At the DFT-PBEsol level, TiV₂NbSi₄ (Pmm2) shows a DOS within ~0.2 eV of EF of 0.574 states/eV per atom.

According to DFT-PBE, B₂SbAs (P4̄m2) has a cell volume per atom of 16.1 Å³/atom.

At the DFT-PBEsol level, paraelectric LN (R3̄c) (at 10 GPa) (remark: doubtful) shows a directional harmonic mean hole mass ⟨1/mh*⟩⁻¹ of 0.793 m_e.

At the PET-OMat-S (machine-learned potential) level, ordered In₀.₅Al₀.₅N (R3m) shows a lowest zone-center optical phonon frequency (negative if imaginary) of 144.8 cm-1.

According to SevenNet-0 (machine-learned potential), GeSi2C2Sn (P3m1) has a bulk modulus B of 106 GPa.

According to PBE+U, RbK₂CrF₇ (P4/mbm) has a cell volume per atom of 17.1 Å³/atom.

According to DFT-PBE, TiCoSi (P6̄2m) has a DOS within ~0.2 eV of EF of 0.757 states/eV per atom.

At the SevenNet-0 (machine-learned potential) level, RuCoAl2 (P4/mmm) shows a cell volume per atom of 12.7 Å³/atom.

According to DFT-PBEsol, MnFe2 (C2/m) (-1.6% biaxial strain in the (010) plane) has an a-axis lattice constant of 7.591 angstrom, a lattice parameter b of 3.492 angstrom, a c-axis length of 2.411 angstrom, a D_calc of 9.070 g/cc, a mean nearest-neighbour (NN) spacing of 2.403 angstrom and a min. Mn–1NN distance of 2.403 angstrom.

According to rev-vdW-DF2, ordered MgSn₀.₅Ge₀.₅O₂ (Cm) (-3% uniaxial strain along [100]) has a longest center-to-vertex distance in the Ge coordination polyhedron of 2.279 angstrom and a mean strain normal to the load axis of 0.929 %.

According to DFT (r2SCAN), AlSiGeTaO₈ (I4̄m2) has a cell volume per atom of 10.1 Å³/atom.

At the SevenNet-0 (machine-learned potential) level, RbLi₂CuS₂ (P6̄m2) shows a lowest zone-center optical phonon frequency (negative if imaginary) of -218.8 cm-1.

According to DFT-PBEsol, TiAg (P-6m2) (at 7.5 GPa) has a cell volume per atom of 15.5 Å³/atom. As measured, TiAg (P4/mmm) at ambient pressure has a volume of 17.17 Å³/atom (diffraction).

At the DFT (r2SCAN) level, ordered Sn₀.₅Ge₀.₅Se₀.₂₅Te₀.₇₅ (Cm) (+1.5% uniaxial strain along [001]) shows an average electron effective mass of 0.18 m_e.

At the hybrid DFT (HSE06) level, a 2D sheet of ordered MoS₀.₅Se₁.₅ shows a theoretical band gap of 2.01 eV.

At the DFT (r2SCAN) level, KCrP₂O₇ (C2) (on the lattice of KCrAs2O7) shows a maximum local spin moment of 2.907 Bohr magnetons.